tetragonal Ag3Te2(001) surface (space group #113), 20.5 Å film by HSE => theoretical band-gap energy 0.00 eV
MgZn3SSe3 (space group Cm), (010) surface, 8.0 Å film by DFT-LDA => valence band maximum below the vacuum level 6.24 eV
CaMg14Zr (space group P4/mmm), neutral Mg vacancy (site 1 of 5), 32-atom cell, from the pure elements by DFT-LDA (remark: doubtful: it includes the strain energy of another functional's geometry) => E_f 1.09 eV
monoclinic AsP (space group #11), 2D form, 2 layers by r2SCAN+D4 => valence band maximum below the vacuum level 5.53 eV
NbOBr2, 2D form by HSE => electron affinity (EA) 4.41 eV
rhombohedral RbBrF2(11-20) surface (space group #166), 4.6 Å film by N12 => electron affinity (EA) 2.86 eV
InAuZrTe3 (space group Cmcm), (010) surface, 22.4 Å film by PET-OMat-S (machine-learned potential) => surface energy per unit area 0.05 J m⁻²
BaTiBi3 (space group P63/mmc), (10-10) surface, 19.5 Å film by HSE (remark: doubtful: it includes the strain energy of another functional's geometry) => surface energy per unit area 0.26 J m⁻²
tetragonal CuTi2Te4 (space group #141) by r²SCAN => lattice parameter a 8.036 Å, unit cell dimension c 11.36 Å
monoclinic TaSn2PtSe8 (space group #6), neutral Se-site vacancy (site 2 of 8), 36-atom cell by r2SCAN+D3(BJ) (remark: doubtful: the average over energy may be far from the value at the Fermi level itself, and can even change the other way) => D(E) averaged from about 0.4 eV below to about 0.4 eV above E_F 0.229 states/eV per atom
triclinic Bi4Sb2S2Te7 (space group #1), Cd substitutional on Bi (site 3 of 4), 1 in 8 by rVV10 => theoretical max. energy gap near E_F 0.397 eV, theoretical occupied-unoccupied gap 0.000 eV
trigonal Pd3PtP2Te6 (space group #164) by r2SCAN-L (remark: doubtful: it includes the strain energy of another functional's geometry) => enthalpy of formation -0.18 eV atom⁻¹
rhombohedral Fe2CoNi(11-20) surface (space group #160), 6.2 Å film by r2SCAN+rVV10 (remark: doubtful: the cells may differ in a second way, such as a distortion that only some of them made, so their differences needn't come from the stated change) => vacuum work function 4.07 eV
tetragonal Sc2HfGe2(100) surface (space group #127), 10.7 Å film by GGA-PBEsol => D(E) averaged from about 0.2 eV below to about 0.2 eV above E_F 1.290 states/eV per atom
monoclinic Al3BNAs2P (space group #8) by HSE12s => theoretical band-gap energy 0.37 eV
hexagonal Y3PtAl3Ge2 (space group #189), neutral O interstitial, 27-atom cell by r²SCAN => maximum host-atom displacement 0.449 Å
orthorhombic BaP2O4H4 (space group #68), F substitutional on O, 1 in 16 by r2SCAN+D3(BJ) => net magnetic moment of the simulation cell (spin only) 1 μ_B, highest spin magnetic moment among all atomic sites 0.152 μ_B
rhombohedral PtPd3Cu3(0001) surface (space group #148), 8.7 Å film by r2SCAN+D3(BJ) => vacuum work function 5.23 eV
tetragonal URu2Si2 (space group #139) by r²SCAN (remark: not the ground state; doubtful) => volume 16.6 Å3/atom [experimental value: volume = 17.16 Å³/atom (diffraction)]
Sc4AsSbBi2 (space group P2/m), Sn substituting for Sb, 1 in 4 by r²SCAN => ΔE_sub 1.23 eV
triclinic CaAu10Cu2 (space group #2), neutral Cu-site vacancy, 26-atom cell, from the pure elements by GGA-PBEsol => E_f 0.88 eV
hexagonal WCo (space group #194) by SevenNet-0 (machine-learned potential) => enthalpy of formation -0.07 eV atom⁻¹
Zn5S2Te3 (space group I-4m2) by GGA-PBEsol => single-crystal elastic constant C13 47.71 GPa, single-crystal elastic constant C33 77.74 GPa, single-crystal elastic constant C44 35.21 GPa, Hill-averaged Poisson ratio 0.304, polycrystalline longitudinal sound velocity 4.231 km s⁻¹, transverse elastic wave velocity in the polycrystal 2.246 km s⁻¹
monoclinic AgGaTe2(010) surface (space group #14), 8.2 Å film by HISS+SOC => theoretical band-gap energy 2.13 eV [experimental value: bulk AgGaTe2 (I-42d): band gap = 1.36 eV]
hexagonal ScHfPd6 (space group #194), Y substitutional on Sc, 1 in 4 by r²SCAN => lattice parameter a 5.642 Å, unit cell dimension c 9.246 Å, mean dopant-site bond length (CN = 12) 2.858 Å, relative change in volume per atom 1.101 %
monoclinic ordered Hf0.875Ti0.125C (space group #12), Sc substitutional on Hf (site 4 of 4), 14.3% Sc by GGA-PBEsol => D(E) averaged from about 0.4 eV below to about 0.4 eV above E_F 0.200 states/eV per atom
orthorhombic IrB2 (space group #59) by GGA-PBEsol => volume 9.4 Å3/atom
LiAuS2 (space group C2/m), (100) surface, 13.4 Å film by HSEsol => valence band maximum below the vacuum level 6.46 eV
monoclinic SrCuTaS4 (space group #11), Pd substitutional on Cu, 1 in 4 by optB88-vdW => net magnetic moment of the simulation cell (spin only) 0.999 μ_B, highest spin magnetic moment among all atomic sites 0.427 μ_B
orthorhombic W2TiVO8(010) surface (space group #44), 10.1 Å film by GGA-PBEsol (remark: doubtful) => average nearest-neighbor distance 1.900 Å, separation of the film's two opposite outermost atomic planes 9.401 Å, min. internuclear distance 1.794 Å
cubic K2NaRhF6(110) surface (space group #225), 11.8 Å film by r²SCAN => electron affinity (EA) 3.32 eV
HfTeSe4, 2D form by HSE => electron affinity (EA) 4.42 eV